Simulation summary

According to PBE, Y3TlZnP4 (P-43m) (at 3 GPa) has a calculated E_gap of 0.8 eV.
At the LDA level, AuINSc (R3m) shows an average volume per atom of 18 Å^3/atom.
At the PET-MAD-S 1.6 (machine-learned potential) level, InN2Tl (P3m1) shows a bulk elastic modulus of 117 GPa.
According to rSCAN, Ca2O6TiZr (Fm-3m) has a calculated lowest direct bandgap of 2.950 eV.
At the PBEsol+D3 level, HNaO (Pbcm) shows a Debye temperature (elastic) of 504.9 K.
At the MACE-MPA-0 (machine-learned potential) level, Mn6Se5Te (R32) shows an average volume per atom of 21 Å^3/atom.
At the rigid-ion Morse (force field) level, cubic BaO3Ti (relaxed at 4 GPa from Pm-3m) shows an average volume per atom of 13 Å^3/atom. When BaO3Ti (Pm-3m) at ambient pressure is measured, the volume is 13.14 Å³/atom (298 K, diffraction).
According to PBEsol, AlCu6Ge (Pmm2) (ε_biax = -1% in the (100) plane) has an average volume per atom of 12 Å^3/atom.
According to MACE-MPA-0 (machine-learned potential), AgAl5Co (Cm) has an average volume per atom of 15 Å^3/atom.
At the PBE level, CrW2CN2 (Amm2) (+1% uniaxial strain along [100]) shows an average volume per atom of 10 Å^3/atom.
According to r²SCAN+rVV10, C2HfN3Zr4 (R-3m) has a calculated E_gap of 0.0 eV.
According to MACE-MPA-0 (machine-learned potential), δ-CMo has an average volume per atom of 10 Å^3/atom.
According to EAM (force field), Fe7Pt (Im-3m) has a minimum optical phonon frequency ω_min at the Γ point (imaginary modes negative) of 102.6 cm⁻¹.
According to LDA, alpha-WB (I41/amd) (-2% biaxial strain in the (001) plane) has an ε_zz (z normal to the (001) plane) of 1.849 %.
At the HSE06 level, rutile F2Mg (P4_2/mnm) (ε_biax = -1.2% in the (001) plane) shows a calculated lowest direct bandgap of 9.431 eV. When unstrained F2Mg (P42/mnm) is measured, the optical gap is 11.8 eV (single crystal).
At the PET-OMAD-S (machine-learned potential) level, K2NiF4-type O4Sr2Ti (under 10 GPa pressure) shows an average volume per atom of 13 Å^3/atom. Experiment gives O4Sr2Ti (I4/mmm) at ambient pressure a volume of 13.58 Å³/atom (diffraction).